{"compound": "monoclinic Ga3Al3P2Sb4", "space_group": "Cm, #8", "method": "PET-OMAD-S (machine-learned potential)", "atomic volume [A^3/atom]": 26}
{"compound": "monoclinic C7H4BrNSe", "space_group": "P2_1, #4", "method": "HSE06+D3", "density ρ [g/cm3]": 2.283, "average nearest-neighbor distance [Å]": 1.265, "lattice parameter a [Å]": 4.100, "lattice constant b [Å]": 9.667, "lattice parameter c [Å]": 9.682, "conventional unit-cell parameter β [degrees]": 98.31}
{"compound": "hexagonal NbS (niobium(II) sulfide)", "space_group": "P-6m2, #187", "measured": "volume = 15.55 Å³/atom (diffraction)", "method": "SG4", "atomic volume [A^3/atom]": 15}
{"compound": "GaHfZr2N4", "space_group": "P2/m", "method": "hybrid DFT (HSE06)", "computed band gap [eV]": 0.0}
{"compound": "monoclinic CuHg2AlSe4", "space_group": "Cm, #8", "system": "under uniaxial strain of +2% in the [001] direction, other dimensions fixed", "method": "SG4", "strain energy per atom [meV atom⁻¹]": 1.842, "longitudinal stress in uniaxial tension (+) or compression (−) [GPa]": 1.192}
{"compound": "monoclinic CsAlSe2", "space_group": "C2/c, #15", "method": "DFT (LDA)", "remark": "doubtful: it includes the strain energy of another functional's geometry", "enthalpy of formation [eV atom⁻¹]": -1.2}
{"compound": "orthorhombic In2STe2", "space_group": "Imm2, #44", "method": "DFT (r2SCAN)", "atomic volume [A^3/atom]": 34}
{"compound": "tetragonal Co2Ni3", "space_group": "I4/mmm, #139", "method": "WC", "remark": "doubtful: it includes the strain energy of another functional's geometry", "enthalpy of formation [eV atom⁻¹]": 0.0}